Simulation summary

| Compound | Symmetry | Case | Theory | Remark | Result | expt. |
|---|---|---|---|---|---|---|
| FrRb3I4 | Cmmm | - | r2SCAN | - | hole mass (harmonic mean over directions) 1.233 m_e | - |
| GdIr2Si2 | I4/mmm | -1% biaxial strain in the (001) plane | MGGAC | - | density of states within about 0.4 eV of the Fermi level 0.293 states/eV per atom; largest spin moment on one atom 6.896 μB | - |
| ZnHg2SSe2 | Cmc2_1 | - | PBEsol | - | volume 25.2 Å³/atom | - |
| CsRbTe | P4/nmm | +3% biaxial strain in the (001) plane, other dimensions held | PBEsol+D3(BJ)-ATM | - | lowest optical phonon at the zone centre (negative if imaginary) 40.92 cm⁻¹; mean electronic relative permittivity 3.602; long-wavelength refractive index (mean over directions) 1.898; birefringence (extraordinary less ordinary index) -0.004 | - |
| NbMo3 | P4/mmm | - | PBEsol | - | density of states within about 0.4 eV of the Fermi level 0.543 states/eV per atom; highest zone-centre vibration of the computed cell 276.4 cm⁻¹ | - |
| 4H-ZnS | P63mc | -2% uniaxial strain along [11-20] | Stillinger-Weber (force field) | - | energy relative to the unstrained cell 1.930 meV/atom; uniaxial stress, positive in tension -1.773 GPa | - |
| YHgNS | R-3m | - | PET-OMat-S+D3(BJ) (machine-learned potential) | without LO-TO splitting | highest zone-center phonon 329 cm-1 | - |
| Al4NPAs2 | P-42m | - | PET-MAD-S 1.6 (machine-learned potential) | - | volume 18.4 Å³/atom | - |
| monoclinic WO3 | P2_1/c | +1% uniaxial strain along [010] | PET-MAD-S 1.6 (machine-learned potential) | without LO-TO splitting | highest zone-center phonon 1029 cm-1 | - |
| CuIn4AlSe8 | P-42m | - | LDA | without LO-TO splitting | highest zone-center phonon 364 cm-1 | - |
| Pt3Pd | I4/mmm | - | r2SCAN | - | calculated band gap 0.00 eV | - |
| Be3MgTe4 | P-43m | - | GFN1-xTB (tight binding) | - | lowest optical phonon at the zone centre (negative if imaginary) 99.08 cm⁻¹ | - |
| Zr2Se | P6_3/mmc | +1% biaxial strain in the (11-20) plane | PET-MAD-S 1.6 (machine-learned potential) | - | volume 22.3 Å³/atom | unstrained Zr2Se (Pnnm): volume = 19.98 Å³/atom (diffraction) |
| B4As3P | Cm | - | r2SCAN | - | calculated band gap 1.25 eV | - |
| CaZr2SeO8 | Cmmm | - | MACE-MPA-0 (machine-learned potential) | - | formation energy -2.44 eV/atom | - |
| BaAlZn2 | Fm-3m | - | PBEsol | - | calculated band gap 0.00 eV | - |
| Cd4SSe3 | Pm | - | r²SCAN-L | - | formation energy -0.72 eV/atom | - |
| RbAcS2 | P6_3/mmc | - | PBEsol | - | hole mass (harmonic mean over directions) 2.384 m_e; shear modulus (Hill average) 19.79 GPa; Young's modulus (Hill average) 50.26 GPa; elastic constant C11 72.17 GPa; elastic constant C12 26.45 GPa | - |
| HfTaAl2 | P4/mmm | - | HSE12 | - | calculated band gap 0.00 eV | - |
| ordered K2S0.5Te0.5 | R-3m | - | HSE06 | - | calculated band gap 2.78 eV | - |
| MgLuNS | P4/mmm | - | LAK | - | hole mass (harmonic mean over directions) 0.366 m_e | - |
| Lu2TeS | R3m | - | r2SCAN | - | lowest optical phonon at the zone centre (negative if imaginary) 100.0 cm⁻¹ | - |
| VTaC2 | P4mm | - | r2SCAN | - | density of states within about 0.4 eV of the Fermi level 0.451 states/eV per atom | - |
| ordered SrS0.75Se0.25 | Pm-3m | - | PET-MAD-S 1.6+D3(BJ) (machine-learned potential) | - | longitudinal speed of sound in a polycrystal 5.041 km/s; transverse speed of sound in a polycrystal 3.003 km/s; elastic Debye temperature 326.1 K | - |